First-principles data

According to PBE, Cu3MoTi2 [P3m1] (P = 15 GPa) has a density of states N(E) averaged over approximately EF ± 0.2 eV of 0.916 states/eV per atom.
At the revPBE level, B1 TaC shows a density of states N(E) averaged over approximately EF ± 0.2 eV of 0.322 states/eV per atom and an avg. Fermi velocity vF of 9.472 10⁵ m/s.
According to rev-vdW-DF2, alpha-Sn has a cell volume per atom of 36.1 Å3/atom. When Sn (Fd-3m) is measured, the volume is 34.19 Å³/atom (diffraction).
At the WC level, ordered Sn0.25Si0.75 [Pmma] shows a cell volume per atom of 23.3 Å3/atom.
At the LDA level, a 2D form of ZrNbS2Te2 (under an in-plane biaxial strain of -2.4%) shows a work function of 4.92 eV.
At the HSE06@PBE level, Na2PtH6 [Fm-3m] shows a computed band gap of 4.46 eV.
According to PBEsol, a 2D form of GaCrS2Br2 has a computed band gap of 0.37 eV.
According to LDA, Sn4S5Se2Te [Cm] has a cell volume per atom of 24.8 Å3/atom.
According to PBEsol, MnZn3SeTe3 [Amm2] (at 2 GPa) has a cell volume per atom of 25.9 Å3/atom.
According to PBEsol, ZrTiPb2O6 [P4/mmm] has a computed Eg^dir of 1.622 eV.
According to PBE, HfNbGe4 [F222] (+3% biaxial strain in the (001) plane) has a density of states N(E) averaged over approximately EF ± 0.2 eV of 0.332 states/eV per atom, a strain energy per atom of 19.63 meV per atom and an average in-plane stress (tensile positive) of 6.071 GPa.
At the GLLB-SC level, AlScO3 [R32] shows a computed Eg^dir of 7.697 eV.
At the PBE level, ordered PdGe0.5Si0.5 [Pmn2_1] (uniaxial strain ε = +1.5% along [001]) shows a cell volume per atom of 15.9 Å3/atom.
At the HSE06@PBE level, a 2D form of ReNbS4 shows a computed band gap of 1.69 eV.
According to PET-OMat-S (machine-learned potential), Ni2Co4Hf3Si6 [Fmmm] has a ΘD (elastic) of 442.7 K.
According to PET-OMat-S (machine-learned potential), ZrHfSr2O6 [P4/mmm] (P = 6 GPa) has a compression modulus of 183 GPa.
According to MACE-MPA-0 (machine-learned potential), HfSnS4 [I-4] has a lowest optical-branch frequency at the BZ center (negative for an imaginary mode) of 59.43 cm^-1.
At the LDA level, MnP-type NiGe (+2.4% uniaxial deformation along [100], cell otherwise fixed) shows a computed band gap of 0.00 eV.
According to LDA (VWN), a 2D form of MnBr2 has a maximum site-projected spin moment of 4.445 μ_B.
At the PBE level, pyrophanite (TiMnO3) shows a maximum site-projected spin moment of 4.664 μ_B. As measured, TiMnO3 (R-3) has an ordered moment of 4.55 μB (I, for Mn, neutron diffraction).
At the PBEsol level, TiTaHfN3 [Imm2] shows a density of states N(E) averaged over approximately EF ± 0.2 eV of 0.361 states/eV per atom.
At the MACE-MPA-0 (machine-learned potential) level, TiZrCaSrO6 [P-42_1m] shows a ΔE vs. I-4 order of 2.789 meV per atom.
According to PET-OMAD-S (machine-learned potential), In2Sc2YN5 [I4/mmm] has a cell volume per atom of 12.4 Å3/atom.
At the PBEsol level, Zn2Ga [I4/mmm] (fixed GaAl2 cell) shows an average nearest-neighbour interatomic distance of 2.785 Å and an average nearest-neighbor distance at the 12-coordinate Zn site of 2.847 Å.